Computed values

cubic CsSnCl3 | HSE06+D3 | V/N 33.6 A^3/atom [experiment: volume 33.35 Å³/atom (diffraction)]
AlV4S8 (space group F-43m) | HSE | computed minimum direct energy gap 1.39 eV
tetragonal scheelite BiVO4, on the r2SCAN structure | r2SCAN with spin-orbit coupling | computed energy band gap 2.28 eV
rock-salt MgS (space group Fm-3m) | r2SCAN0 | elastic stiffness c33 156 GPa | elastic stiffness c44 61.9 GPa | elastic stiffness c66 61.9 GPa
filled skutterudite CeFe4P12 (space group Im-3) | vdW-DF2 | elastic stiffness c33 264 GPa | elastic stiffness c44 104 GPa | elastic stiffness c66 104 GPa
α-P4S3 | BEEF-vdW | E_form -0.17 eV atom⁻¹ [experiment: formation enthalpy -224.6 kJ/mol (298 K)]
scheelite-type PbMoO4, on the r2SCAN structure | DD-RSH-CAM with spin-orbit coupling | computed energy band gap 4.37 eV
rock-salt VO (space group Fm-3m) | r²SCAN | spin moment of vanadium 2.05 μB
hedenbergite (CaFeSi2O6) | revTPSS | V/N 11.3 A^3/atom [experiment: volume 11.25 Å³/atom (diffraction)]
WOF4 (space group P-1) | rev-vdW-DF2 | E_form -2.66 eV atom⁻¹ [experiment: WOF4 (C2/m): formation enthalpy -1394.4 kJ/mol (298.15 K)]
CsGdZnTe3 (space group Cmcm) | r2SCAN0 | lattice constant a 4.458 Å | lattice parameter b 17.009 Å | lattice constant c 11.832 Å [experiment: a = 4.416, b = 16.715, c = 11.699 Å (153 K, diffraction, on the paper's own axes)]
KYbSiS4 (space group P21) | PBE+D3 | computed energy band gap 0.00 eV [experiment: KYbSiS4 (monoclinic): band gap 2.34 eV (single crystal)]